DFT results

- Mg3ZnSe2Te2 in Amm2: LDA mean electron effective mass 0.14 electron masses
- Pt-Nb-W compound Pt₄NbW₃ in I4/mmm: HSE06 lowest optical phonon at the zone centre (negative if imaginary) 69.66 cm⁻¹
- lithium cadmium phosphide (LiCdP) in R3̄m: evGW@r2SCAN calculated band gap 1.74 eV [measured: LiCdP (half-Heusler, F-43m): band gap = 1.3 eV]
- Cs₂KZrOBr₅ in I4mm: r²SCAN lowest optical phonon at the zone centre (negative if imaginary) -30.10 cm⁻¹
- Cs₃OI in Pm3̄m: r²SCAN formation energy -1.44 eV per atom
- chalcopyrite copper gallium diselenide: WC volume 21.7 Å³ per atom [measured: volume = 21.76 Å³/atom (293 K, diffraction)]
- V-Ni compound V₅Ni in Cmmm: PBEsol (remark: without LO-TO splitting) highest zone-center phonon frequency 305 cm⁻¹
- gamma''-NbNi₃, uniaxial strain ε = +1% along [110]: vdW-DF-cx lowest optical phonon at the zone centre (negative if imaginary) 160.0 cm⁻¹